First-principles data

Mg3MnTe4 (I-42m); r2SCAN+rVV10; cell volume per atom: 33 Å³/atom
rhombohedral Sb2Te3; r2SCAN+D4; mass density: 6.28 g cm⁻³; energy relative to the most stable decomposition products: -36 meV atom⁻¹ [lab value: density 6.5 g/cm³ (300 K)]
IrTiGe (Pnma, orthorhombic), (100) facet; DFT (r2SCAN) (remark: on (100), O next to Ti, H to Ir and Ti); Ea(H2O* dissociation, r2SCAN): 0.49 eV; H2O dissociated-state energy with the fragments next to each other (r2SCAN meta-GGA): -1.67 eV; r2SCAN transition-state energy for H2O dissociation: -0.598 eV
SnMnCe (C2/m, monoclinic); DFT (r2SCAN); formation energy from the elements: -0.3 eV atom⁻¹
Cu2Ge3O8 (C2/m); DFT (r2SCAN); G-modulus: 79 GPa; Young's modulus (Y): 203 GPa
Sn4NiLa2 (Amm2, orthorhombic); DFT (r2SCAN); formation energy from the elements: -0.7 eV atom⁻¹
GaMn5 (Cmmm, orthorhombic), (010) facet; RPBE (remark: relaxed again to a c axis 7% shorter than its try's); RPBE adsorption energy of O: -1.15 eV
Be7ZnSi8As4P12 (P1); hybrid DFT (HSE06); cell volume per atom: 17 Å³/atom
MoCdTeO6 (P-421m, tetragonal); r2SCAN+rVV10; area-normalized exfoliation energy: 34.6 meV Å⁻²; exfoliation energy without dispersion correction: 16.3 meV Å⁻²
CdRb2SiTe4 (I-42m, tetragonal); r2SCAN+rVV10; formation energy from the elements: -0.8 eV atom⁻¹
Zr2MgN3 (C2/m, monoclinic), (131) facet; DFT (r2SCAN); surface energy: 1.4 J/m2
Al10Si2O19 (Cmc21, orthorhombic); hybrid DFT (HSE06); calculated Eg^dir: 5.39 eV; mass density: 3.13 g cm⁻³; energy relative to the most stable decomposition products: 73 meV atom⁻¹ [lab value: Al5SiO9.5 (alloy, mullite, Pbam): density 3.11 g/cm³ (single crystal, 298 K)]
Sc2Ba2O5 (Pbam, orthorhombic); DFT (r2SCAN); mass density: 5.24 g cm⁻³; energy relative to the most stable decomposition products: 18 meV atom⁻¹; atomisation energy per atom: 6.35 eV atom⁻¹
GaCdSbTe (R3m, rhombohedral); DFT (r2SCAN); mass density: 5.62 g cm⁻³; energy relative to the most stable decomposition products: 43 meV atom⁻¹; atomisation energy per atom: 2.53 eV atom⁻¹
Ga3CoLu2 (P-3m1, trigonal); r2SCAN+rVV10; incompressibility: 99 GPa
monoclinic Nb6C5 (C2/m); DFT (r2SCAN); cell volume per atom: 12 Å³/atom [lab value: volume 12.00 Å³/atom (diffraction)]
Ni16Mn6As7 (Fm-3m, cubic); DFT (r2SCAN); formation energy from the elements: -0.3 eV atom⁻¹
Sn4MgCa23O32 (Cmmm, orthorhombic), (001) facet; DFT (r2SCAN); surface energy: 0.8 J/m2
Cd15Mg8GeS24 (P1, triclinic); r2SCANh; net magnetization: 0.0 Bohr magnetons per atom
Be3Co4Ge (P4/mmm, tetragonal), (110) facet, no spin; r2SCAN+rVV10; surface energy: 3.2 J/m2
Co2As2O5 (P-1, triclinic), O_i center; r2SCAN+U; O binding energy (one added atom): 1.40 eV; effective volume of one added oxygen atom: 5.1 Å^3; O-induced change in net cell magnetic moment (one atom added): 0.00 Bohr magnetons; absolute value of the volume change upon addition of a single oxygen atom: 5.1 Å^3
CuCdAlTe3 (C2221), carriers: holes; HSE06 with spin-orbit coupling where it matters, averaged at 300 K, over all directions; average effective mass of holes with the HSE06 hybrid functional: 0.60 m0
ScPd6Si4 (P-6m2), (10-11) surface; DFT (r2SCAN); surface energy: 1.4 J/m2
Zn8Cu4Y (I4/mmm, tetragonal); DFT (r2SCAN); calculated energy gap: 0.0 eV